Simulation summary

Task: estimate the HSE06@PBE result for the (11$\bar{2}$0) surface of GaAlO$_{3}$ (R$\bar{3}$, #148) (d$_{slab}$ = 4.9 Å).
Answer: ionisation energy 8.11 eV

Task: estimate the HSE06 result for the (11$\bar{2}$0) surface of ordered AlP$_{0.6}$As$_{0.4}$ (R3m, #160) (d$_{slab}$ = 4.0 Å).
Answer: computed direct band gap 2.954 eV

Task: estimate the HSE06@PBE result for rutile GeO$_{2}$.
Answer: computed widest band gap in the vicinity of the Fermi level 3.484 eV and computed gap between the highest occupied and lowest unoccupied levels 3.484 eV
In the lab, GeO2 (P42/mnm) shows a band gap of 4.6 eV (rutile, single crystal, spectroscopic ellipsometry).

Task: estimate the PBE result for a (0001) film of Fe3Co2 (about 8 Å thick ({111} on the underlying cubic axes)).
Answer: net spin moment 2.32 μ_B/atom

Q: What does PBEsol give for Zn$_{Au}$ in Au$_{2}$Cu (P$\bar{3}$m1, #164) (sublattice concentration 1/18)?
A: The substitution energy E$_{sub}$ is -0.35 eV.

Task: estimate the PBE result for ordered W$_{0.5}$Mo$_{0.5}$Si$_{2}$ (C2/m, #12) (remark: doubtful: it includes the strain energy of another functional's geometry).
Answer: E$_{f}$ -0.40 eV per atom

Task: estimate the PBE result for In$_{2}$AsO$_{5}$ (P$\bar{1}$, #2).
Answer: volume per atom 13.9 Å3/atom

Q: What does MACE-MPA-0 (machine-learned potential) give for Li$_{4}$SrN$_{2}$ (I4$_{1}$/amd, #141)?
A: The E$_{f}$ is -0.47 eV per atom.

Task: estimate the B3LYP result for Si3Ge5 (P-43m) (remark: doubtful: it includes the strain energy of another functional's geometry).
Answer: ΔE$_{mix}$ vs. Fd$\bar{3}$m Si and Fd$\bar{3}$m Ge 24.46 meV/atom

Q: What does r²SCAN+rVV10 give for the (110) surface of ordered Hf$_{0.5}$Ti$_{0.5}$N (P4/mmm, #123) (d$_{slab}$ = 8.8 Å)?
A: The computed band-gap energy is 0.00 eV.

Task: estimate the LDA result for In5GaSe5S (Cm) (remark: doubtful: the gap is so narrow that the bands may be inverted).
Answer: hole effective mass (harmonic mean over directions) 0.082 m_0

Task: estimate the PBE result for Mn$_{Cu}$ (site 2 of 2) in Co$_{3}$Cu$_{3}$Cd$_{2}$N$_{2}$ (P$\bar{4}$m2, #115) (dopant: Mn, 16.7%).
Answer: D(E) averaged from about 0.4 eV below to about 0.4 eV above E$_{F}$ 0.629 states/eV per atom, spin polarization ratio near the Fermi energy -18.21 % and cell spin magnetic moment 5.048 μ_B

Task: estimate the HSE06@PBE result for MgCd2Se2S (P21).
Answer: computed band-gap energy 2.33 eV

Task: estimate the PBE+D3(BJ) result for a nanosheet of PdNb$_{2}$S$_{3}$Se$_{3}$ (Cm, #8) (1L).
Answer: mean nearest-neighbour distance 2.461 Å, out-of-plane distance between the outermost atoms 3.824 Å, lattice constant a 3.283 Å and b-axis length 18.38 Å

Q: What does PBEsol give for Pd2SeO (Fmmm)?
A: The theoretical density is 7.821 g cm⁻³, the mean nearest-neighbour distance is 2.195 Å, the lattice constant a is 6.512 Å, the b-axis length is 6.566 Å, the c-axis lattice parameter is 12.23 Å and the average distance from O to its 4 nearest neighbors is 2.161 Å.

Task: estimate the LDA result for K$_{La}$ in LaPd$_{2}$Sb$_{2}$ (P4/nmm, #129) (sublattice concentration 1/6).
Answer: lattice constant a 4.600 Å, c-axis lattice parameter 10.38 Å, average nearest-neighbor distance at the 18-coordinate dopant site 3.553 Å and volumetric strain based on volume per atom 0.414 %

Q: What does GLLB-SC give for beta-GaS (P6$_{3}$/mmc, #194)?
A: The computed band-gap energy is 2.60 eV.
Experimentally, it has a band gap of 2.53 eV.

Task: estimate the r²SCAN+SOC result for a neutral F interstitial in BaCaGa4P4 (P-3m1) (30-atom cell, from the pure elements) (remark: doubtful: it includes the strain energy of another functional's geometry).
Answer: formation enthalpy -3.66 eV

Q: What does HSE06@PBE give for the (010) surface of monoclinic HfO2 (P21/c) (10.4 Å film)?
A: The computed band-gap energy is 3.32 eV.
Experimentally, bulk HfO2 (monoclinic, P21/c) has a band gap of 5.8 eV.

Q: What does BLYP give for W substituting for Li in hcp Li (P63/mmc) (1 in 48)?
A: The substitution energy E$_{sub}$ is 3.07 eV.

Task: estimate the PBE+D3(BJ) result for N$_{O}$ in SnO (Pmn2$_{1}$, #31) (sublattice concentration 1/16).
Answer: lattice constant a 3.359 Å, b-axis length 5.643 Å, c-axis lattice parameter 3.906 Å, average nearest-neighbor distance at the 3-coordinate dopant site 2.132 Å and volumetric strain based on volume per atom -1.042 %

Q: What does PBEsol give for v$_{F}$[0] (site 1 of 5) in YLu$_{2}$F$_{9}$ (P$\bar{3}$m1, #164) (36-atom supercell)?
A: The maximum atom-resolved spin moment is 0.157 μ_B.

Q: What does PBEsol give for the (001) surface of MnP-type ZrTe (d$_{slab}$ = 14.1 Å)?
A: The computed band-gap energy is 0.00 eV.

Q: What does PBEsol give for v$_{I}$[0] (site 1 of 3) in NaAlI$_{4}$ (Pnma, #62) (24-atom supercell)?
A: The computed gap between the highest occupied and lowest unoccupied levels is 0.785 eV.

Q: What does LDA give for the (11$\bar{2}$0) surface of MnFeNi (P3m1, #156) (d$_{slab}$ = 6.1 Å) (remark: doubtful: a missing or small moment may come from starting with too little spin, or none)?
A: The vacuum work function is 4.77 eV.

Task: estimate the PBEsol result for Cd$_{Te}$[0] (next to 1 Cd, 1 Pb and 4 Sn) in Pb$_{2}$CdSn$_{3}$Te$_{6}$ (P4/mmm, #123) (supercell size: 24 atoms, reference: pure elements).
Answer: formation enthalpy 1.33 eV

Task: estimate the rSCAN result for v$_{Te}$[0] in ZnMgSeTe (P3m1, #156) (supercell size: 36 atoms, reference: pure elements) (remark: doubtful: it includes the strain energy of another functional's geometry).
Answer: formation enthalpy 3.17 eV

Task: estimate the HSE06@PBE result for the (11-20) surface of Ca2NCl (R-3m) (7.2 Å film).
Answer: electron affinity χ 1.46 eV

Task: estimate the LDA result for C$_{i}$[0] in NiCu$_{2}$ (Immm, #71) (27-atom supercell) (remark: doubtful).
Answer: D(E) averaged from about 0.4 eV below to about 0.4 eV above E$_{F}$ 0.700 states/eV per atom

Q: What does LDA give for a neutral Ni vacancy (site 1 of 2) in CoNi3Si8 (Pmmm) (24-atom cell)?
A: The D(E) averaged from about 0.4 eV below to about 0.4 eV above E$_{F}$ is 0.261 states/eV per atom.

Q: What does PBEsol give for Cs$_{4}$NaLiSb$_{2}$Cl$_{12}$ (I4/mmm, #139)?
A: The effective mass of electrons is 0.22 m_0.

Q: What does PBE+D3(BJ) give for a neutral As-on-Se antisite (site 1 of 2) in a sheet of As2Se3 (30-atom cell)?
A: The ionisation energy is 5.02 eV.